compound  space group  case  method  remark  result  expt.
CoCl3 (cobalt(III) chloride)  C2/m  nanosheet, 2 ML  rVV10  -  IP 6.7 eV  -
ZrCr2Al4  I4/mmm  -  HSEsol  -  D(E) averaged from about 0.4 eV below to about 0.4 eV above E_F 0.447 states/eV per atom  -
L10 FePt  P4/mmm  -  WC  -  magnetization M 1.6 μ_B/atom  net moment 1.7 μB/atom
Ca2Pd2Bi  -  thin (100)-oriented layer, ~8 Å thick, indexed on the ordered crystal's axes, outermost Ca replaced by Sr  DFT (PBEsol)  doubtful  D(E) averaged from about 0.2 eV below to about 0.2 eV above E_F 0.411 states/eV per atom  -
ZrNbO4  C2/m  neutral Zr-on-Nb antisite, 36-atom cell, from the pure elements  DFT (PBEsol)  -  E_form -2.4 eV  -
MoPd4(10-11) surface  R-3m  9.5 Å slab  vdW-DF3-opt1  doubtful  D(E) averaged from about 0.2 eV below to about 0.2 eV above E_F 1.340 states/eV per atom  -
Mg7NiO8  P4/mmm  neutral O monovacancy (site 3 of 4), supercell of 32 atoms  HSE06 hybrid DFT  -  computed energy separation between the highest filled and lowest empty states 1.257 eV; net spin magnetisation per cell 4 μB; maximum local spin moment 1.730 μB  -
Tl3AsSe3 (thallium arsenic selenide)  R3m  (11-20)-oriented surface, 4.9 Å slab  HSE06@PBE  -  conduction band minimum below the vacuum level 2.5 eV  -
Sr2Pd2Ag  P4/mbm  -  DFT-LDA  doubtful  D(E) averaged from about 0.2 eV below to about 0.2 eV above E_F 0.499 states/eV per atom  -
CrSb3Se6S2  C2/m  -  r2SCAN+rVV10  -  average nearest-neighbor distance around S (CN = 3) 2.547 Å; average nearest-neighbor distance around Se (CN = 3) 2.686 Å  -
LiCdInSe3(010) surface  Cm  4.2 Å slab  HSE06 hybrid DFT  -  computed band-gap energy 3.1 eV  -
Ga5AlSb6  Pmm2  neutral O interstitial, 24-atom cell, chemical potentials of the pure elements  r2SCAN+D4  doubtful: it includes the strain energy of another functional's geometry  E_form -2.3 eV  -